Simulation summary

1. CoPSe in Pbca: r2SCAN+rVV10 elongation of the equilibrium shape 1.09, flatness of the equilibrium shape 1.398, share of the equilibrium shape on its main form of face 42 %, mean surface energy of the equilibrium shape 1.27 J/m², formation energy of a 5 nm particle -0.343 eV per atom, sphericity of the equilibrium shape 0.84
2. Ag8MnHf4O4(PO4)7 in P1: r²SCAN volume 14.2 Å³/atom
3. Ba2NiReO6 in Fm-3m: r²SCAN energy of formation -2.31 eV/atom
4. NdGaO3 in Pnma: r²SCAN (remark: no self-trapped carrier was found) electron self-trapping energy 0.00 eV
5. HgSnS in P21/m: r2SCAN+rVV10 density 7.08 g/cm³, energy above competing phases 91 meV/atom, cohesive energy 2.66 eV/atom, states at Fermi level 0.03 per eV per atom
6. rutile RhO2: r²SCAN energy of formation -0.97 eV/atom; vs observed: formation enthalpy = -244.9 kJ/mol (powder, 298.15 K, solid-state EMF cell)
7. NaSn3Te4 in Cmmm, (010) surface: r2SCAN+rVV10 work function 4.61 eV
8. AuSiP in R3m: HSE calculated least direct gap 1.59 eV, calculated band gap with spin-orbit coupling 1.27 eV
9. 2H-SiC in P63mc: HSE calculated least direct gap 5.06 eV, density 3.24 g/cm³, energy above competing phases -273 meV/atom; vs observed: density = 3.2 g/cm³ (2H wurtzite, single crystal, X-ray density, X-ray diffraction); SiC (3C, F-43m): smallest direct gap = 6.0 eV (298 K)
10. KAu31S16 in R-3m, (0001) surface: r²SCAN surface energy 0.47 J/m2
11. Ag2ZnIn2S5 in Cm: r2SCAN+rVV10 energy of the cheapest swap of two unlike atoms 0.05 eV
12. LaSbO in C2/m: r²SCAN net moment 0.00 μB/atom